DFT results

HSE06@PBE gives K3Na2Cl5 (Immm) a calculated bandgap energy of 6.41 eV.
GW (G0W0 from PBE) gives orthorhombic perovskite KNbO3 a calculated bandgap energy of 3.60 eV.
HSE predicts that Lu3GaO6 (R3) (on the lattice of In3GaO6) has a calculated bandgap energy of 5.82 eV.
HSE06@PBE predicts that MgZnO2 (Fmm2) has a calculated bandgap energy of 3.58 eV. Measurements on MgZnO2 (alloy, P63mc) find a band gap of 4.5 eV (film).
GGA-PBEsol gives TaSi5Ge6 (P-4m2) a calculated bandgap energy of 0.00 eV.
r²SCANh predicts that Hf2ZrGeO8 (Amm2) has a calculated bandgap energy of 3.78 eV.
HSE gives WMoS4 (P-6m2) (under biaxial strain of +1% in the (0001) plane) a calculated bandgap energy of 1.22 eV. In experiments on unstrained WMoS4 (alloy, P63/mmc), the band gap is 1.4 eV (photoluminescence at ambient conditions).
HSEsol predicts that GeSc2Se2Te2 (I-4m2) (+1.6% biaxial strain in the (001) plane) has a calculated bandgap energy of 0.86 eV.
GGA-PBE predicts that baddeleyite (ZrO2) ([010] axis strained uniaxially by +1.5%) has a calculated bandgap energy of 3.60 eV. Experimentally, unstrained ZrO2 (P21/c) has a band gap of 5.5 eV.
vdW-DF-cx predicts that NbPt2Se6 (C2/m) has a calculated bandgap energy of 0.00 eV.
HSE gives Sr2ZrTiO6 (P4/mmm) a calculated bandgap energy of 3.92 eV.
LDA (VWN) predicts that Ta4WC5 (I4/m) (uniaxially strained by +4.5% along [001], zero transverse strain) has a calculated bandgap energy of 0.00 eV.